graphite (carbon) (space group P6₃/mmc, hexagonal), two-dimensional (2D) nanosheet, layer count 2 by rev-vdW-DF2 -> average nearest-neighbor distance 1.423 Å, separation of the outermost nuclei along the surface normal 3.341 Å, average layer-to-layer distance 3.341 Å
Al2AsP (space group P3m1), (11-20) surface, 9.8 Å film by PBE -> E_vac − E_VBM 5.7 eV
BaCl₃Mg₂P₃Sr₃ (space group Cm, monoclinic) by PBEsol -> reciprocal of the direction-averaged inverse hole effective mass 1.092 m_e
CN₄Nb₄Ti (space group C2/m, monoclinic), Cᵢ[0], 30-atom host supercell, chemical potentials taken from the elemental phases by PBEsol -> E_form 4.4 eV
ferroelectric lithium niobate (space group R3c, rhombohedral) by MACE-MPA-0 (machine-learned potential) -> atomic volume 11 Å³/atom [experiment: volume = 10.62 Å³/atom (diffraction)]
AsGa₅N₂P₂ (space group R3m, rhombohedral) by PET-OMAD-S (machine-learned potential) -> single-crystal elastic constant C44 43.99 GPa, Poisson's ratio (Voigt–Reuss–Hill average) 0.284, calculated Vickers hardness (empirical relation) 7.327 GPa, polycrystalline longitudinal sound velocity 5.640 km/s, S-wave velocity of the polycrystalline material 3.096 km/s, θD from the mean sound velocity 400.9 K
C₂Hf₃N (space group C2/m, monoclinic), (100)-oriented surface, 13.7 Å slab by r2SCAN+rVV10 -> computed band-gap energy 0.0 eV
InGa4P5 (space group R3m), (11-20) surface, 3.9 Å film by LDA (remark: doubtful: it includes the strain energy of another functional's geometry) -> surface energy per unit area 0.8 J/m2
AsB₁₂P (space group R3m, rhombohedral) by PBEsol -> GH 180.1 GPa, isotropic Young's modulus in the Voigt–Reuss–Hill (VRH) scheme 414.3 GPa, maximum zone-centre vibrational frequency of the computational cell 1036 cm^-1, mixing energy relative to B₆P and B₆As in the R3̄m structure 4.110 meV/atom, Poisson's ratio (Voigt–Reuss–Hill average) 0.150, polycrystalline longitudinal sound velocity 11.82 km/s
Co₆Ru (space group C2/m, monoclinic), (001)-oriented surface, 11.0 Å slab by PBEsol -> net spin moment 1.3 μ_B/atom
HfZrC2 (space group R-3m), neutral Hf vacancy, under +1% of biaxial strain in the (0001) plane ({111} on the underlying cubic axes), 32-atom cell, from the pure elements by PBE -> E_form 9.4 eV
MoSe₂Te₂W (space group P3m1, trigonal), Mo(Te)[0] (next to 3 Mo), 24-atom host supercell, chemical potentials taken from the elemental phases by PET-OMat-S (machine-learned potential) (remark: doubtful: it includes the strain energy of another functional's geometry) -> E_form 3.9 eV
Pd₂Se₃Te (space group P2₁, monoclinic) by PBE -> DOS within ~0.4 eV of EF 0.563 states/eV per atom
AlGaInP₃ (space group P3m1, trigonal), (112̄0)-oriented surface, 4.0 Å slab by HSE06@PBE -> computed band-gap energy 2.8 eV
tetragonal SrHfO3 (space group I4/mcm), Pb substituting for Sr, 1 in 8 by PBE -> cell length a 5.795 Å, unit-cell edge length c 8.353 Å, avg. dopant–NN distance (8 neighbors) 2.812 Å, volume change per atom 0.240 %
AlAs₃Ga₃P (space group Cm, monoclinic), (010)-oriented surface, 7.9 Å slab by HSE06@PBE -> computed band-gap energy 1.7 eV
delta′-niobium nitride (space group P6₃/mmc, hexagonal), (101̄0)-oriented surface, 7.5 Å slab by PBEsol -> surface energy per unit area 2.3 J/m2
Ga₂In₄SSe₅, Ga(In)[0] (site 2 of 4) in a sheet, 36-atom host supercell, chemical potentials taken from the elemental phases by PBE (remark: doubtful: it includes the strain energy of another functional's geometry) -> E_form -0.2 eV
VCr3O4Cl4, sheet by PBE (remark: doubtful) -> vacuum work function 5.5 eV
BaCaO₆Zr₂ (space group Imm2, orthorhombic), (100)-oriented surface, 11.7 Å slab by PBEsol -> average nearest-neighbor distance 2.101 Å, extent of the slab's atomic coordinates along the surface normal 10.42 Å, minimum atomic pair distance r_min 1.918 Å
C₃HfN₂NbZr₃ (space group Imm2, orthorhombic) by r²SCAN -> atomic volume 12 Å³/atom
SrCuO2 (space group Cmcm), (001) surface, 6.0 Å film by WC -> vacuum work function 3.2 eV
SeTe₃W₂ (space group Pm, monoclinic), V(Se)[0] (site 1 of 2), 24-atom host supercell by rev-vdW-DF2 -> DOS within ~0.4 eV of EF 0.344 states/eV per atom
cubic BaMoO₃, V(Mo)[0], 40-atom host supercell, chemical potentials taken from the elemental phases by PBE (remark: doubtful) -> E_form 1.6 eV
AlBSb2 (space group R3m), neutral B-on-Al antisite, 28-atom cell by r²SCAN -> average displacement of first-nearest-neighbor atoms away from the defect site -0.255 Å, largest atomic shift in the host crystal 0.282 Å
Al₂Th₃ (space group P4/mbm, tetragonal) by r2SCAN+SOC (remark: doubtful: the cell's symmetry or starting geometry may have kept it from a lower structure) -> DOS within ~0.4 eV of EF 1.011 states/eV per atom
2H-tungsten ditelluride, two-dimensional (2D) nanosheet, layer count 4 by LDA (remark: doubtful) -> electron effective mass 0.45 m_e
SnGeS2Se2 (space group Cm), sheet, 1 layer by LDA -> conduction band minimum below the vacuum level 5.9 eV
HgTe₂Zn (space group R3m, rhombohedral), (112̄0)-oriented surface, 6.8 Å slab by PBE+D3(BJ) -> E_vac − E_VBM 5.1 eV
As₃NSi₃ (space group P6₃/m, hexagonal), (0001)-oriented surface, 9.6 Å slab by HSE06@PBE -> computed min. direct gap 1.922 eV
Al₄As₅B (space group Cm, monoclinic), Ti(Al) (site 3 of 4), site fraction 1/12 by r²SCAN (remark: doubtful: the moment doesn't fit the electron count, so bands are partly filled on this k-mesh) -> total spin moment per cell 0.876 Bohr magnetons, max. atomic spin moment ms 0.748 Bohr magnetons
Sr3P4 (space group Cc), Se substituting for P (8-fold site), 1 in 16 by HSEsol (remark: doubtful) -> total spin moment per cell 0.000 Bohr magnetons, max. atomic spin moment ms 0.000 Bohr magnetons